Computed values

WC gives tetragonal MnFe2Pt3 (P4/mmm) (remark: doubtful: it includes the strain energy of another functional's geometry) an E_form of -0.18 eV atom⁻¹.
SevenNet-0 (machine-learned potential) predicts that tetragonal NaLaHf2O6 (I-42m) (biaxially strained by +2% in the (110) plane) has a ΔE vs. the undeformed cell of 11.28 meV per atom and a direction-averaged in-plane stress σip (positive for tension) of 6.468 GPa.
PBEsol predicts that Cu2Cd3P10 (R3m) (-1% uniaxial strain along [1-100]) has a mh* (harmonic average over directions) of 0.309 m0, a ΔE vs. the undeformed cell of 0.780 meV per atom and a stress along the uniaxial loading direction (positive for tension) of -1.282 GPa.
MS2 predicts that LaY (P3m1) (+2.25% shear strain between [1-100] and [11-20]) has a near-Fermi-level density of states (DOS, window half-width ≈ 0.2 eV) of 1.540 states/eV per atom.
PBEsol predicts that tetragonal YAg2InH8 (I-4) has a volume per atom of 10.4 Å³/atom.
PBE gives monoclinic LiAgMn2O4 (P2/m) a calculated energy gap of 0.00 eV.
MACE-MPA-0+D3(BJ) (machine-learned potential) gives rhombohedral Mg2TiGeO6 (R3) (biaxially strained by +2.4% in the (0001) plane) a ΔE vs. the undeformed cell of 14.35 meV per atom and a direction-averaged in-plane stress σip (positive for tension) of 9.246 GPa.
AM05 predicts that orthorhombic CdHgTe2 (Pmc21) (+3.6% [100] uniaxial strain) has a volume per atom of 35.5 Å³/atom.
PET-OMAD-S (machine-learned potential) gives orthorhombic Hf2ZrNbO8 (Pmm2) (biaxially strained by +1% in the (001) plane) a ΔE vs. the undeformed cell of 3.984 meV per atom and a direction-averaged in-plane stress σip (positive for tension) of 5.816 GPa.
PBE+U gives orthorhombic BaCo2Ge2O7 (Cmcm) a magnetic moment per atom of 0.00 μ_B/atom.
revTPSS gives cubic NaLaTi2O6 (Fm-3m) (at 6 GPa) a calculated energy gap of 1.95 eV.
LDA gives monoclinic HfW2TiSi4 (Pm) a near-Fermi-level density of states (DOS, window half-width ≈ 0.2 eV) of 0.350 states/eV per atom.
PBE predicts that a two-dimensional crystal of MnPS3 (remark: not the ground state) has an average in-plane Young's modulus of the sheet of 55.86 N/m and a largest local spin magnetic moment μ_spin of 4.272 μ_B.
PBE gives TiMo2SnS8 (C2/m) a volume per atom of 20.9 Å³/atom.
PBE+D3(BJ) gives hexagonal WMo3S8 (P-6m2) (-0.75% [11-20] uniaxial strain) a mean lateral strain ε_lat of 0.134 %.
PBEsol gives tetragonal Y2BiO2 (I4/mmm) (+1.5% equibiaxial strain in (001), other strain components zero) (remark: doubtful) a near-Fermi-level density of states (DOS, window half-width ≈ 0.2 eV) of 0.123 states/eV per atom.
r2SCAN predicts that monoclinic V6Ag3O13 (C2/m) has a magnetic moment per atom of 0.32 μ_B/atom.
PBE gives rhombohedral TaTiC2 (R-3m) (-1.2% [1-100] uniaxial strain) a volume per atom of 10.7 Å³/atom.
PBE+D3(BJ) predicts that monoclinic Ir2Cl3Br3 (Pm) has an effective mass of electrons of 1.28 m0.
SevenNet-l3i5 (machine-learned potential) predicts that In4AlSbAs4 (Cm) has a GH of 21.16 GPa, a polycrystalline Young's modulus (Hill) of 55.66 GPa, a ν_VRH of 0.315, a HV (empirical estimate) of 3.195 GPa, a polycrystalline longitudinal sound velocity of 3.931 km s⁻¹ and a polycrystalline transverse sound velocity of 2.042 km s⁻¹.
PBE+D3(BJ) predicts that Ge2SiN4 (R3m) (+4.5% biaxial strain in the (11-20) plane) (remark: doubtful) has a mh* (harmonic average over directions) of 0.970 m0.
r2SCAN predicts that Sc2GaAlO6 (Cm) (-3% uniaxial strain along [010]) has a ΔE vs. the undeformed cell of 9.767 meV per atom and a stress along the uniaxial loading direction (positive for tension) of -9.694 GPa.
PBEsol gives hexagonal YCd2InO5 (P63/mmc) (remark: doubtful) a direction-averaged optical dielectric constant of 5.101 and a polarization-averaged long-wavelength refractive index of 2.259.
GFN1-xTB (tight binding) gives Ga5AlN6 (P3m1) (-1.2% biaxial strain in the (10-10) plane) a volume per atom of 12.7 Å³/atom.
SevenNet-0 (machine-learned potential) gives rhombohedral Ni3Fe (R-3m) a volume per atom of 10.9 Å³/atom. In experiments on Ni3Fe (Pm-3m), the volume is 11.14 Å³/atom (diffraction).
GLLB-SC predicts that 2H-AuAlO2 (P63/mmc) (+0.5% biaxial strain in the (0001) plane) has a calculated energy gap of 1.36 eV.
PBE predicts that trigonal Li2CuClBr2 (P3m1) has an E_form of -1.16 eV atom⁻¹.
GW (G₀W₀@LDA) gives tetragonal HfZrO4 (P-4m2) a calculated lowest direct bandgap of 6.129 eV.
MEAM (force field) gives MnCoNi (P3m1) a volume per atom of 11.4 Å³/atom.
r2SCAN+D3(BJ) gives moschelite (HgI) (I4/mmm) (+0.75% uniaxial strain along [100]) (remark: doubtful) a mh* (harmonic average over directions) of 0.583 m0.
PBEsol predicts that a two-dimensional crystal of Hf2ZrSe6 has an effective mass of electrons of 0.31 m0.
WC predicts that tetragonal Li4AsH (I41/a) has a C13 of 17.17 GPa, a C33 of 70.93 GPa, a C44 of 20.63 GPa, a ν_VRH of 0.320, a polycrystalline longitudinal sound velocity of 4.862 km s⁻¹ and a polycrystalline transverse sound velocity of 2.501 km s⁻¹.